First-principles data

tetragonal Ba2OTe in P4/nmm; hybrid DFT (HSE06); theoretical band gap: 2.64 eV; vs lab value: band gap 2.93 eV (single crystal, optical absorption edge)
Bi2WSiO8 in I-4; DFT (r2SCAN); density: 8.33 g/cm³; energy above competing phases: 84 meV/atom; cohesive energy: 5.38 eV/atom
tetragonal ZnWO2Cl4 in I-4m2; r2SCAN+D4 (remark: or more); electron mass in the heaviest direction: 50 mₑ
cubic Ac2MgTl in Fm-3m; anisotropic Eliashberg theory in PBEsol; superconducting temperature by anisotropic Eliashberg theory: 0.6 K
Ag2HgSI2 in Cmc21; hybrid DFT (HSE06); theoretical least direct gap: 2.40 eV
orthorhombic NbO(PO4) in Pnma; DFT (r2SCAN); volume: 14.6 Å³ per atom; vs lab value: volume 14.25 Å³/atom (diffraction)
orthorhombic SrMg2Pd in Cmcm; DFT (r2SCAN); mean absorption of a small sphere in water from 700 to 1350 nm: 4.3 μm² per μm³; mean absorption of a small sphere in water from 400 to 700 nm: 33.9 μm² per μm³
Zr3Ir in I-42m; r2SCAN+rVV10; spin polarisation of the current, negative for the minority spin: -4 %; root-mean-square Fermi velocity: 1.84 10⁵ m/s; lowest plasma frequency of any direction: 1.92 eV; resistivity times mean free path: 23.3 10⁻¹⁶ Ω m²; resistivity times mean free path, along the best axis: 18.8 10⁻¹⁶ Ω m²; resistivity times mean free path, along the worst axis: 26.6 10⁻¹⁶ Ω m²
tetragonal Ag2ZnCl4 in I-42m; r2SCAN+rVV10; lowest optical vibration at Γ: 22 cm⁻¹; highest vibration at Γ, with the longitudinal shift: 307 cm⁻¹; mean frequency of the polar vibrations: 31 cm⁻¹
rhombohedral Mg3TeO6 (magnesium orthotellurate) in R3; derived from a switching path (energies and Berry phases in r2SCAN); ideal switching field over the depolarising field P/ε0: 9.65 %; depth of the polar well as a share of the barrier: 51 %
hexagonal MnRuAs in P63/mmc; DFT (r2SCAN); largest atomic moment: 3.73 μB; magnetisation: 0.96 T; size of the spin polarisation at Fermi level: 10 %; lead of parallel spins over the best other order: 10.4 meV per magnetic atom; vs lab value: MnRuAs (P-62m): saturation moment per atom 1.32 μB (powder, saturation magnetization)
Mg2Ga2H in Amm2; DFT (r2SCAN); magnetic moment: 0.00 μB per atom